Computed values

## Pd₃Sn (Fm3̄m, No. 225)
LDA results
average volume per atom: 15 A^3/atom
measured: Pd3Sn (Pm-3m): volume 15.61 Å³/atom (diffraction)

## InS₂ (P3̄m1, No. 164)
r2SCAN results
mean density of states in a window of roughly ±0.2 eV centred on EF: 0.714 states/eV per atom
average vF: 4.898 10⁵ m/s

## MnRu3Ge4 (R3)
PET-OMat-S (machine-learned potential) results
C44: 53.87 GPa
ν_VRH: 0.303
speed of sound (longitudinal, polycrystalline): 5.039 km/s
transverse wave speed cT in a polycrystalline solid: 2.679 km/s
Debye temperature from elastic wave velocities: 365.8 K

## Sr₂Cu₂SnSe₅ (C2/m, No. 12)
r2SCAN results
ΔHf: -1.1 eV per atom

## Ga2STe2 (Imm2), +1.5% biaxial strain in the (100) plane
r2SCAN results
average volume per atom: 30 A^3/atom

## Pd₃Cu₂In₂ (R3̄m, No. 166), +1% biaxial strain in the (0001) plane
r2SCAN+SOC results
mean density of states in a window of roughly ±0.2 eV centred on EF: 0.346 states/eV per atom

## FeZn₇ (Fm3̄m, No. 225)
PBEsol+DMFT results
largest local d moment surviving at long times in the paramagnet: 1.198 Bohr magnetons
largest instantaneous d-shell magnetic moment: 1.965 Bohr magnetons
quasiparticle mass enhancement 1/Z: 2.282

## Mg₃Pt₂In₂ (R3̄m, No. 166)
optPBE-vdW results
mean density of states in a window of roughly ±0.2 eV centred on EF: 0.306 states/eV per atom

## NiIr2Ge2 (P4/mbm), at 5 GPa
LDA results
mean density of states in a window of roughly ±0.2 eV centred on EF: 0.497 states/eV per atom

## FeCoPtNi₅ (Pmm2, No. 25)
AM05 results
mean density of states in a window of roughly ±0.2 eV centred on EF: 1.151 states/eV per atom
spin polarization around the Fermi energy: -63.49 %
maximum spin magnetic moment on a single atom: 2.739 Bohr magnetons

## CuAl (Pm3̄m, No. 221)
PET-OMat-S (machine-learned potential) results
average volume per atom: 13 A^3/atom
measured: CuAl (C2/m): volume 14.03 Å³/atom (diffraction)

## CuMoO₄ (Cmcm, No. 63), +2.4% uniaxial strain along [100]
PBEsol results
average volume per atom: 13 A^3/atom
measured: unstrained CuMoO4 (P-1): volume 12.68 Å³/atom (diffraction)

## In₂BNAs₂ (Imm2, No. 44)
r2SCAN results
mean density of states in a window of roughly ±0.2 eV centred on EF: 0.141 states/eV per atom

## HgI (I4/mmm, No. 139), at 0.5 GPa
HSE06+D3 results
average volume per atom: 36 A^3/atom
measured: HgI (I4/mmm) at ambient pressure: volume 35.39 Å³/atom (diffraction)

## ZrPtS₄ (P1̄, No. 2)
rVV10 results
harmonic mean of the directional hole effective masses: 0.931 m0
configurational energy (P2/m ordering taken as zero): -32.63 meV per atom

## LiInGeS₄ (I4̄, No. 82)
GAM results
remark: without LO-TO splitting
highest optical phonon frequency at Γ: 379 1/cm